Simulation summary

formula	space group	system	method	calculated E_gap [eV]	expt.
HfTa2Nb2	R-3m, no. 166	(11-20) surface, 11.7 Å thin film	hybrid DFT (HSE06)	0.00	-
Cu8P	I4/mmm	(100) surface, 3.8 Å film	hybrid DFT (HSE06)	0.00	-
La2IrRh2Hg	C2/m, no. 12	-	hybrid DFT (HSE06)	0.00	-
Y2FeGa6	Fm-3m, no. 225	-	PBEsol+SOC	0.00	-
Y2NBi	P4/nmm, no. 129	-	hybrid DFT (HSE06)	0.00	-
ZrRhGe	Pnma	(010) surface, 4.0 Å film	DFT-LDA	0.00	-
Ti2Se3	R-3c, no. 167	(10-11) surface, 7.8 Å thin film	hybrid DFT (HSE06)	0.56	-
LaYNi4Sn2	P-6m2, no. 187	(11-20) surface, 6.5 Å thin film	hybrid DFT (HSE06)	0.00	-
Rb2TeSe2	Cmc21	-	hybrid DFT (HSE06)	1.57	-
fcc Pt	-	(001) surface, 9.8 Å thin film	hybrid DFT (HSE06)	0.00	bulk Pt (Fm-3m): band gap = 0 eV (a metal, no gap)
Hf2Pt3	I4/mmm, no. 139	(001) surface, 14.6 Å thin film	DFT (PBEsol)	0.00	-
Ti5C4O	Immm, no. 71	-	DFT-LDA	0.00	-
ordered Cd0.25Hg0.25Zn0.5Te	Pm, no. 6	-	PBEsol+D3(BJ)	0.39	-
ordered Mg0.4Zn0.6S0.8Se0.2	Cm, no. 8	(010) surface, 3.9 Å thin film	DFT (PBEsol)	3.03	-
BaNi3	R-3m	(11-20) surface, 6.1 Å film	PBEsol+SOC	0.00	-
Ca2IrZn6	P-3m1, no. 164	(10-10) surface, 9.6 Å thin film	DFT (r2SCAN)	0.00	-
Rh7Ni2	P-31m, no. 162	(10-10) surface, 7.9 Å thin film	hybrid DFT (HSE06)	0.00	-
Cu2InAlS4	Fmm2	-	hybrid DFT (HSE06)	1.84	-
Ca6La3Al2GaN3	C2/m, no. 12	-	hybrid DFT (HSE06)	0.00	-
Au4Si	C2221, no. 20	(110) surface, 14.0 Å thin film	hybrid DFT (HSE06)	0.00	-
Sr3Cr2O8	C2	-	SOGGA	0.00	-
GeO2	C2/m	(001) surface, 6.0 Å film	SOGGA	2.98	bulk GeO2 (rutile, P42/mnm): band gap = 4.68 eV (10 K, optical absorption)
ordered In0.75Ga0.25P0.25As0.75	Cm, no. 8	-	r²SCAN0	1.24	-
half-Heusler LiMgN	-	(110) surface, 8.8 Å thin film	GW (G₀W₀@r²SCAN)	2.88	bulk LiMgN (alloy, Fm-3m): band gap = 3.2 eV (photoacoustic spectroscopy)